Computed values

Formula; Symmetry; System; Functional; Remark; Result; experiment
Hf7C2N5; I4/mmm; Mo_Hf defect (site 3 of 4), x_Mo = 14.3%; AM05; -; mean density of states in a window of roughly ±0.4 eV centred on EF 0.325 states/eV per atom; -
Zn3Al2Te6; R3; neutral V_Zn defect, pure-element reservoirs, 33-atom supercell; PBEsol; -; E_f 1.5 eV; -
AcCuF6; R-3m; -; SevenNet-0 (machine-learned potential); -; "C44 19.88 GPa; Poisson's ratio (Voigt–Reuss–Hill average) 0.375; longitudinal wave speed cL in a polycrystal 4.587 km s⁻¹; transverse sound velocity vt of the polycrystalline aggregate 2.051 km s⁻¹; Debye temperature ΘD from the average sound velocity 293.5 K"; -
MgScPt; Pnma; neutral V_Pt defect, pure-element reservoirs, 24-atom supercell; rev-vdW-DF2; doubtful: it includes the strain energy of another functional's geometry; E_f 3.1 eV; -
Zr2TiNi (110); P4mm; 8.7 Å slab; r2SCAN; -; mean density of states in a window of roughly ±0.2 eV centred on EF 1.000 states/eV per atom; -
CoNi4Cu3; P2/m; neutral V_Cu defect (next to 2 Co, 3 Cu and 7 Ni), 32-atom supercell; PBEsol; -; "mean density of states in a window of roughly ±0.4 eV centred on EF 1.276 states/eV per atom; degree of spin polarisation around EF -48.95 %; total spin moment ms of the cell 13.54 μB; maximum site-projected spin moment 1.795 μB"; -
Hg2Mo2O7; P2/c; W_Mo defect, 1-in-8 replacement; r2SCAN; doubtful; substitution energy -0.8 eV; -
HfSnO4; Cmmm; neutral O_i defect, pure-element reservoirs, 48-atom supercell; OFR2; doubtful: it includes the strain energy of another functional's geometry; E_f 1.5 eV; -
LaPdSn; P31m; -; LDA; -; mean density of states in a window of roughly ±0.4 eV centred on EF 0.418 states/eV per atom; -
Mg2RhAu; Fm-3m; Mn_Rh defect, 1-in-8 replacement; r2SCAN; -; "unit cell dimension a 6.352 Å; avg. dopant–NN distance (8 neighbors) 2.842 Å; relative variation of the volume per atom 1.381 %"; -
Ni6In2SnSb; P-6m2; -; PBEsol; -; bulk modulus B0 142 GPa; -
CdAl4AsP3S; Pm; -; PBEsol+D3(BJ); doubtful: it includes the strain energy of another functional's geometry; E_form -0.5 eV per atom; -
ZrTi4Co; P4/mmm; Hf substituting for Zr, 1 in 4; r2SCAN; -; "mean density of states in a window of roughly ±0.4 eV centred on EF 1.068 states/eV per atom; degree of spin polarisation around EF 2.09 %; total spin moment ms of the cell 1.514 μB; maximum site-projected spin moment 1.205 μB"; -
silver gallium telluride (11-20); R3m; 6.7 Å slab; HSE06; -; calculated minimum direct band gap 1.082 eV; bulk AgGaTe2 (I-42d): band gap = 1.32 eV
Cu3In2; P-3m1; -; PBEsol; -; bulk modulus B0 103 GPa; -
V3Ru5; Pbam; -; PBEsol; without LO-TO splitting; highest Γ-point phonon frequency 298 cm⁻¹; -
Mg3LaAl8; P3; neutral Mg_Al defect (site 1 of 4), 36-atom supercell; HSE06; -; mean density of states in a window of roughly ±0.4 eV centred on EF 0.353 states/eV per atom; -
Cs4CrSe2S2; C2; -; r2SCAN; doubtful; average electron effective mass 2.30 mₑ; -
RbLiPbCl6; P312; (11-20) surface, 9.9 Å film; r2SCAN; -; surface formation energy 0.2 J/m2; -
Ti3TaAl2N2; P3m1; neutral Ta_Ti defect (site 2 of 3), 32-atom supercell; SCAN+rVV10; -; mean density of states in a window of roughly ±0.4 eV centred on EF 0.383 states/eV per atom; -
LaAuBi; P6_3/mmc; In_Au defect, 1-in-12 replacement; r2SCAN; -; "unit cell dimension a 4.829 Å; c 17.18 Å; avg. dopant–NN distance (7 neighbors) 3.142 Å; relative variation of the volume per atom 0.952 %"; -
Nb6MnAl; Pm-3; neutral Al_Nb defect, 32-atom supercell; PBEsol; -; "mean radial shift ⟨Δr⟩ of the defect's first neighbours (negative if inward) -0.005 Å; maximum atomic displacement in the host lattice 0.061 Å"; -
ordered Sn0.5GeSi1.5N4; R-3m; neutral Ge_Si defect, pure-element reservoirs, 28-atom supercell; LDA; doubtful: it includes the strain energy of another functional's geometry; E_f 2.4 eV; -
ordered In0.25Al0.75As0.25Sb0.75; Amm2; Ge_Al defect (next to 1 As and 3 Sb), 1-in-12 replacement; HSE06; -; "calculated widest gap in the density of states around EF 0.659 eV; calculated HOMO-LUMO energy gap ΔEHL 0.000 eV"; -